Relaxed structures from a DFT study of interstitial Co in BeO (P63mc)

They can include metastable forms and reference structures, such as a clean host or a free molecule. Learned potentials proposed many of the starting structures, and made any amorphous part.

A periodic cell (Be52CoO52, charge +3, net moment 4 μB), relaxed in DD-RSH-CAM with forces of up to 0.14 eV/Å left:
105
Lattice="6.7271 6.991 0 -2.6908 9.3213 0 4.0363 2.3303 8.741" pbc="T T T"
Be 1.349 3.905 0.032
Be 0.002 6.204 0.032
Be 2.669 6.226 0.032
Be 1.36 8.545 0.031
Be 0.01 10.885 0.041
Be 2.686 10.861 0.019
Be 5.367 10.879 0.035
Be 1.336 13.19 0.024
Be 4.04 13.156 0.036
Be 4.001 8.566 0.057
Be 5.282 6.155 0.176
Be -1.238 8.52 0.17
Be 0.03 1.693 0.274
O 1.344 3.887 1.698
O 4.03 3.874 1.729
O -0.001 6.215 1.668
O 2.691 6.222 1.67
O 5.374 6.199 1.734
O -1.339 8.526 1.737
O 1.342 8.539 1.675
O 4.032 8.548 1.695
O 0 10.883 1.719
O 2.69 10.879 1.69
O 5.375 10.876 1.676
O 4.029 13.209 1.68
O 6.722 8.576 1.808
Be 2.666 3.104 2.139
Be 2.705 12.42 2.12
Be 1.345 5.463 2.189
Be 4.012 5.462 2.218
Be 0.012 7.747 2.235
Be 2.691 7.77 2.211
Be 1.346 10.076 2.174
Be 4.044 10.091 2.204
Be 5.401 12.422 2.192
Be 4.039 14.763 2.237
Be 5.361 7.779 2.269
Be -1.349 10.092 2.251
Be 6.703 10.132 2.256
O 1.339 5.472 3.838
O 4.032 5.461 3.849
O 1.343 10.059 3.842
O 5.41 12.427 3.838
O -0.006 7.761 3.873
O 2.695 7.759 3.862
O 5.373 7.771 3.901
O 8.073 7.765 3.887
O 4.023 10.091 3.865
O 6.681 10.115 3.873
O 4.048 14.787 3.862
O 2.665 3.109 3.984
O 2.714 12.426 3.984
Be 4.038 3.959 4.196
Be 0.004 10.771 4.292
Be 2.679 10.77 4.284
Be 7.902 10.982 4.324
Be 4.202 13.297 4.323
Be 2.685 6.23 4.398
Be 5.388 6.236 4.412
Be 1.348 8.475 4.358
Be 4.031 8.534 4.413
Be 6.709 8.551 4.413
Be 5.35 10.879 4.407
Be 6.735 13.219 4.402
Be 5.39 15.544 4.416
Be 2.56 3.16 5.628
Be 2.818 12.482 5.644
O 4.043 3.891 5.947
O 1.342 8.45 6.017
O 9.455 8.56 6.02
O 2.62 10.901 6.038
O 8.013 10.909 5.964
O 4.095 13.241 5.967
O 2.705 6.191 6.054
O 5.379 6.213 6.061
O 4.021 8.557 6.066
O 6.732 8.553 6.061
O 5.349 10.876 6.056
O 6.721 13.192 6.056
O 5.388 15.552 6.07
Be 1.333 9.873 6.47
Be 4.045 5.489 6.609
Be 2.712 7.728 6.589
Be 5.378 7.777 6.591
Be 8.027 7.76 6.614
Be 4.065 10.085 6.622
Be 6.711 10.1 6.585
Be 5.387 12.418 6.591
Be 8.07 12.436 6.587
Be 6.699 14.714 6.591
Be 4.035 14.773 6.59
Co 1.301 11.865 7.294
O 6.723 5.433 8.245
O 2.682 7.767 8.232
O 5.379 7.77 8.235
O 4.038 10.102 8.249
O 6.74 10.104 8.226
O 5.366 12.431 8.239
O 8.072 12.417 8.232
O 6.726 14.757 8.247
O 8.072 17.117 8.197
O 4.039 5.433 8.259
O 8.068 7.763 8.257
O 9.463 10.087 8.436
O 2.655 12.425 8.449

A periodic cell (Be52CoO52, charge -3), relaxed in DD-RSH-CAM with forces of up to 0.17 eV/Å left:
105
Lattice="6.7271 6.991 0 -2.6908 9.3213 0 4.0363 2.3303 8.741" pbc="T T T"
Be 4.029 8.56 -0.001
Be 1.353 3.831 0.072
Be 2.646 6.269 0.12
Be 5.417 6.291 0.066
Be -0.02 10.815 0.067
O -0.019 6.145 1.579
O -1.354 8.498 1.591
O 1.36 8.509 1.597
O 4.031 8.535 1.632
O 6.707 8.56 1.589
O 2.685 10.844 1.616
O 5.363 10.844 1.627
O 4.018 13.152 1.592
O 1.293 3.873 1.718
O 2.639 6.203 1.704
O 5.406 6.237 1.676
O 0.002 10.758 1.695
O 4.036 3.859 1.763
Be 0.031 7.694 2.065
Be -1.383 10.085 2.136
Be 5.363 12.395 2.134
Be 4.015 14.707 2.102
Be 2.706 3.055 2.165
Be 1.323 5.402 2.211
Be 4.019 5.378 2.171
Be 2.689 7.742 2.248
Be 5.384 7.775 2.179
Be 1.353 10.04 2.181
Be 4.018 10.076 2.172
Be 6.71 10.086 2.194
Be 2.647 12.404 2.162
O 0.045 7.564 3.601
O 7.921 7.849 3.67
O 3.972 14.648 3.678
O 1.354 5.376 3.838
O 4.02 5.375 3.804
O 2.814 7.672 3.801
O 5.387 7.765 3.798
O 1.408 10.072 3.765
O 4.04 10.069 3.821
O 6.688 10.114 3.827
O 2.698 12.363 3.829
O 5.368 12.384 3.787
O 2.671 3.04 3.856
Be 5.433 15.303 4.137
Be 4.009 3.811 4.321
Be 2.71 6.202 4.341
Be 5.343 6.186 4.257
Be 6.697 8.558 4.335
Be 5.357 10.862 4.349
Be 6.746 13.146 4.325
Be 4.02 13.151 4.309
Be 1.366 3.829 4.353
Be 4.027 8.485 4.377
Be -0.063 10.572 4.353
Be 2.681 10.816 4.352
Be 0.826 8.716 4.557
Co 5.862 16.163 5.713
O 5.311 6.166 5.845
O 4.041 3.852 6.004
O 2.717 6.164 6.008
O 4.096 8.518 6.019
O 6.669 8.725 6.005
O 2.68 10.849 6.013
O 5.342 10.92 6.002
O 8.077 10.874 6.025
O 6.776 13.123 5.989
O 4.034 13.203 5.965
Be 4.202 14.88 6.026
O 1.532 8.475 6.079
O 9.365 8.582 6.186
Be 4.068 5.409 6.491
Be 2.801 7.724 6.524
Be 4.034 10.05 6.524
Be 6.675 10.193 6.533
Be 2.7 12.42 6.529
Be 8.103 12.406 6.529
Be 5.366 12.468 6.525
Be 6.863 14.689 6.483
Be 2.699 3.121 6.565
Be 5.6 7.613 6.596
Be 1.322 10.041 6.571
Be 7.844 8.125 6.925
O 7.245 6.684 6.985
O 4.043 5.442 8.175
O 2.706 7.728 8.196
O 5.394 7.747 8.248
O 4.036 10.069 8.181
O 6.703 10.143 8.199
O 9.437 10.164 8.218
O 2.678 12.382 8.186
O 5.365 12.416 8.183
O 8.068 12.429 8.189
O 6.701 14.728 8.161
O 8.062 17.069 8.223
Be 5.193 15.519 8.328
O 8.087 8.038 8.463
O 6.632 5.298 8.591
Be 4.052 3.909 8.709
Be 4.04 8.492 8.7
Be 2.684 10.84 8.704
Be 5.374 10.879 8.717
Be 6.697 13.211 8.716
Be 9.421 13.186 8.712
Be 8.036 15.496 8.693

A periodic cell (Be52CoO52, charge -3), relaxed in DD-RSH-CAM with forces of up to 0.12 eV/Å left:
105
Lattice="6.7271 6.991 0 -2.6908 9.3213 0 4.0363 2.3303 8.741" pbc="T T T"
Be 4.041 8.553 0.003
Be 1.381 3.834 0.059
Be 2.656 6.251 0.105
Be 5.418 6.274 0.052
Be -0.001 10.829 0.068
O -0.02 6.141 1.583
O -1.35 8.507 1.629
O 1.36 8.509 1.615
O 4.041 8.53 1.637
O 6.723 8.551 1.615
O 2.686 10.828 1.641
O 5.368 10.84 1.63
O 4.033 13.139 1.587
O 1.312 3.867 1.706
O 2.652 6.2 1.692
O 5.401 6.234 1.661
O 0.007 10.777 1.704
O 4.051 3.859 1.8
Be 2.723 3.076 2.145
Be 0.033 7.686 2.067
Be 5.366 12.388 2.14
Be 4.005 14.692 2.075
Be 1.33 5.4 2.197
Be 4.025 5.373 2.169
Be 2.7 7.738 2.245
Be 5.393 7.771 2.184
Be 1.348 10.043 2.199
Be -1.364 10.101 2.205
Be 4.024 10.069 2.182
Be 6.718 10.09 2.193
Be 2.653 12.398 2.162
O 0.058 7.523 3.608
O 3.938 14.59 3.639
O 1.363 5.373 3.831
O 4.011 5.386 3.796
O 2.807 7.679 3.803
O 5.402 7.765 3.802
O 7.981 7.954 3.758
O 1.363 10.08 3.804
O 4.032 10.065 3.83
O 6.683 10.144 3.822
O 2.685 12.339 3.839
O 5.362 12.38 3.799
O 2.685 3.078 3.857
Be 5.381 15.029 4.134
Be 4.022 3.836 4.321
Be 2.711 6.208 4.344
Be 5.335 6.183 4.256
Be -0.028 10.793 4.339
Be 3.992 13.11 4.324
Be 6.764 13.108 4.346
Be 1.363 3.845 4.357
Be 4.029 8.484 4.39
Be 6.696 8.601 4.356
Be 2.673 10.804 4.378
Be 5.349 10.863 4.362
Be 0.832 8.681 4.55
Co 5.768 16.168 5.571
O 5.254 6.134 5.822
O 4.035 3.85 6.008
O 2.702 6.167 6.01
O 4.085 8.525 6.019
O 6.665 8.793 5.99
O 2.672 10.842 6.032
O 5.332 10.936 6.013
O 8.084 10.89 6.026
O 6.779 13.12 5.999
O 4.005 13.181 5.979
Be 4.14 14.856 6.034
O 1.515 8.482 6.064
O 9.397 8.599 6.092
Be 4.046 5.403 6.495
Be 2.794 7.732 6.518
Be 4.033 10.048 6.534
Be 6.673 10.228 6.544
Be 2.687 12.409 6.545
Be 8.101 12.415 6.547
Be 5.363 12.479 6.538
Be 6.846 14.707 6.533
Be 2.702 3.128 6.557
Be 5.659 7.573 6.608
Be 1.31 10.033 6.575
O 7.075 6.78 6.905
Be 7.849 8.136 6.865
Be 5.221 15.545 8.134
O 4.054 5.434 8.182
O 2.713 7.727 8.191
O 4.036 10.075 8.198
O 6.713 10.139 8.21
O 9.445 10.148 8.213
O 2.684 12.386 8.203
O 5.374 12.413 8.198
O 8.08 12.417 8.204
O 6.747 14.697 8.199
O 8.068 17.07 8.227
O 5.386 7.755 8.265
O 8.1 8.001 8.405
O 6.686 5.315 8.541
Be 4.06 3.901 8.723
Be 4.041 8.492 8.702
Be 2.689 10.847 8.725
Be 5.379 10.877 8.727
Be 6.71 13.201 8.738
Be 9.431 13.185 8.715
Be 8.049 15.481 8.698

A periodic cell (Be52CoO52, charge +2, net moment 3 μB), relaxed in DD-RSH-CAM:
105
Lattice="6.7271 6.991 0 -2.6908 9.3213 0 4.0363 2.3303 8.741" pbc="T T T"
Be 5.361 9.343 1.276
O 4.046 3.876 1.643
O 0.014 6.199 1.637
O 2.716 6.229 1.643
O 5.386 6.185 1.649
O -1.334 8.548 1.629
O 1.362 8.541 1.635
O 4.101 8.592 1.637
O 5.384 10.809 1.638
O -0.006 10.866 1.635
O 4.056 13.195 1.638
O 1.382 3.895 1.654
O 6.624 8.608 1.743
O 2.673 10.895 1.656
Be 2.729 3.102 2.185
Be 4.034 5.406 2.189
Be 1.375 5.457 2.183
Be 2.649 7.742 2.193
Be 0.016 7.76 2.177
Be -1.269 10.05 2.212
Be 1.331 10.091 2.182
Be 2.689 12.455 2.188
Be 5.398 12.487 2.191
Be 4.06 14.739 2.174
Be 5.386 7.593 2.321
Be 3.881 10.196 2.314
Be 6.885 10.188 2.324
O 2.71 3.104 3.84
O 1.366 5.44 3.82
O 4.051 5.423 3.841
O 0.013 7.761 3.816
O 2.71 7.773 3.81
O 8.081 7.76 3.816
O 1.354 10.092 3.815
O 2.703 12.426 3.839
O 5.401 12.414 3.806
O 4.055 14.754 3.812
O 5.388 7.741 3.867
O 4.036 10.102 3.853
O 6.757 10.113 3.871
Be 2.705 6.217 4.35
Be 4.063 13.205 4.349
Be 1.382 3.901 4.383
Be 4.055 3.874 4.379
Be 5.405 6.18 4.387
Be 1.347 8.544 4.356
Be 4.039 8.534 4.389
Be 6.752 8.532 4.386
Be 0.016 10.864 4.36
Be 2.677 10.873 4.38
Be 5.394 10.887 4.388
Be 6.747 13.206 4.355
Be 5.398 15.518 4.364
O 2.698 6.233 5.99
O 5.414 6.206 6.003
O 1.355 8.548 5.996
O 4.06 8.534 6.008
O 6.743 8.538 6.006
O 9.423 8.521 5.99
O 2.708 10.838 5.989
O 5.389 10.873 6.007
O 8.075 10.883 6.006
O 4.094 13.199 5.975
O 6.758 13.202 6.001
O 5.4 15.522 6.005
O 4.065 3.87 6.096
Be 2.65 3.058 6.491
Be 4.056 5.499 6.493
Be 8.08 7.742 6.538
Be 2.698 7.802 6.509
Be 5.408 7.76 6.543
Be 1.352 10.093 6.532
Be 4.058 10.076 6.544
Be 6.714 10.083 6.514
Be 2.818 12.364 6.481
Be 5.429 12.426 6.539
Be 8.093 12.437 6.498
Be 4.065 14.742 6.532
Be 6.747 14.757 6.534
O 4.042 5.664 8.132
O 9.222 9.985 8.129
O 3.009 12.25 8.086
O 6.733 5.402 8.191
O 8.062 7.718 8.194
O 2.68 7.836 8.172
O 5.419 7.777 8.198
O 4.083 10.04 8.195
O 6.686 10.075 8.173
O 5.484 12.421 8.197
O 8.132 12.415 8.206
O 6.747 14.754 8.195
O 8.078 17.113 8.193
Co 4.155 3.814 8.477
Be 7.968 10.823 8.561
Be 9.425 13.339 8.563
Be 5.431 6.264 8.719
Be 4.074 8.536 8.719
Be 6.74 8.526 8.719
Be 9.375 8.482 8.716
Be 2.771 10.798 8.708
Be 5.386 10.864 8.715
Be 4.152 13.17 8.71
Be 6.76 13.22 8.729
Be 5.385 15.509 8.722
Be 8.065 15.564 8.718

A periodic cell (Be52CoO52, charge -2, net moment 1 μB), relaxed in r2SCAN:
105
Lattice="6.7271 6.991 0 -2.6908 9.3213 0 4.0363 2.3303 8.741" pbc="T T T"
Be 1.362 3.903 0.004
Be 5.385 6.255 0.004
Be 4.052 8.551 0.008
Be 2.697 10.858 -0.001
Be 2.622 6.298 0.123
O 4.051 3.897 1.634
O -0.009 6.208 1.635
O -1.333 8.546 1.623
O 1.353 8.554 1.623
O 6.725 8.568 1.615
O 0.016 10.881 1.613
O 2.71 10.864 1.639
O 5.388 10.88 1.646
O 4.042 13.197 1.628
O 1.347 3.897 1.65
O 5.401 6.243 1.657
O 2.651 6.251 1.72
O 4.045 8.547 1.656
Be 0.016 7.761 2.149
Be -1.342 10.117 2.142
Be 2.709 3.115 2.155
Be 1.331 5.439 2.208
Be 4.043 5.445 2.166
Be 2.693 7.794 2.211
Be 5.403 7.781 2.192
Be 1.353 10.102 2.159
Be 4.048 10.1 2.191
Be 6.737 10.105 2.183
Be 2.69 12.429 2.169
Be 5.379 12.436 2.189
Be 4.036 14.756 2.159
O 0.065 7.709 3.738
O 8.043 7.819 3.728
O 2.702 3.121 3.788
O 1.364 5.419 3.834
O 4.043 5.436 3.808
O 2.719 7.766 3.83
O 5.393 7.778 3.826
O 1.382 10.08 3.776
O 4.058 10.095 3.832
O 6.736 10.119 3.817
O 2.679 12.405 3.802
O 5.399 12.428 3.818
O 4.001 14.736 3.755
Be 5.4 6.204 4.343
Be 0.027 10.856 4.336
Be 5.402 15.417 4.309
Be 1.369 3.869 4.361
Be 4.048 3.878 4.353
Be 2.71 6.204 4.362
Be 1.339 8.535 4.358
Be 4.053 8.54 4.38
Be 6.751 8.554 4.386
Be 2.696 10.861 4.371
Be 5.393 10.889 4.375
Be 4.029 13.192 4.413
Be 6.745 13.186 4.387
O 5.377 14.784 5.78
O 0.27 11.048 5.928
O 4.067 3.915 6.001
O 2.736 6.18 6.014
O 5.353 6.228 5.962
O 1.443 8.454 5.981
O 4.033 8.53 6.025
O 6.551 8.762 6.01
O 2.719 10.793 6.015
O 8.118 10.847 6.016
O 5.384 10.899 6.013
O 3.971 12.973 5.959
O 6.844 13.047 6.027
Co 6.138 16.425 5.961
Be 2.745 3.124 6.538
Be 4.096 5.427 6.53
Be 2.729 7.73 6.537
Be 5.387 7.762 6.549
Be 4.061 10.092 6.536
Be 2.695 12.381 6.522
Be 5.342 12.45 6.508
Be 6.863 5.95 6.621
Be 1.384 10.068 6.572
Be 6.711 10.202 6.555
Be 8.145 12.372 6.555
Be 6.758 14.592 6.58
Be 7.472 7.862 6.91
O 6.721 5.448 8.238
O 4.059 5.455 8.197
O 2.698 7.758 8.2
O 4.043 10.104 8.202
O 9.434 10.125 8.2
O 6.719 10.15 8.228
O 2.682 12.42 8.198
O 5.384 12.443 8.19
O 8.105 12.418 8.217
O 6.749 14.714 8.233
O 8.078 17.087 8.227
O 5.352 7.806 8.254
O 8.006 7.931 8.428
Be 4.05 3.901 8.717
Be 4.015 8.554 8.74
Be 2.694 10.88 8.728
Be 5.375 10.91 8.724
Be 4.038 13.226 8.684
Be 9.436 13.205 8.738
Be 8.069 15.525 8.723
Be 5.383 15.594 8.664
